First-principles data

hexagonal Cd3Ru2Y [No. 191]
functional: SevenNet-0 (machine-learned potential)
volume: 20.5 Å³ per atom

L12 Pt3Fe [No. 221], ε_[111] = +1.6%, uniaxial
functional: mBEEF
remark: not the ground state
volume: 14.2 Å³ per atom
experiment: unstrained Pt3Fe (Pm-3m): volume = 14.42 Å³/atom (diffraction)

Ga4Al4P5As3 [Pmm2]
functional: GFN1-xTB (tight binding)
volume: 22.1 Å³ per atom

orthorhombic Cu5Pt6Co [No. 71]
functional: EAM (force field)
volume: 12.8 Å³ per atom

tetragonal Cr5VTa4 [No. 123]
functional: r²SCAN+rVV10
volume: 14.1 Å³ per atom

stannite CdCu2GeTe4, ε_[001] = +2%, uniaxial
functional: PET-OMat-S (machine-learned potential)
volume: 29.6 Å³ per atom

orthorhombic RbCs3OI2 [No. 71], +1% biaxial strain parallel to (001)
functional: DFT-PBEsol
volume: 44.0 Å³ per atom

tetragonal CoLaMg2Ba [No. 123]
functional: AM05
volume: 27.6 Å³ per atom

monoclinic C3H4I2O2 [No. 14], pressure: 1.5 GPa
functional: rVV10
volume: 14.6 Å³ per atom
experiment: C3H4I2O2 (P21/c) at ambient pressure: volume = 16.35 Å³/atom (130 K, diffraction)

tetragonal CoTaGe [No. 131]
functional: DFT (r2SCAN)
volume: 15.7 Å³ per atom

Hf2ZrN2 [R3m]
functional: r²SCAN-L
volume: 14.1 Å³ per atom

tetragonal TaScCa2O6 [No. 123]
functional: PET-OMat-S (machine-learned potential)
volume: 13.2 Å³ per atom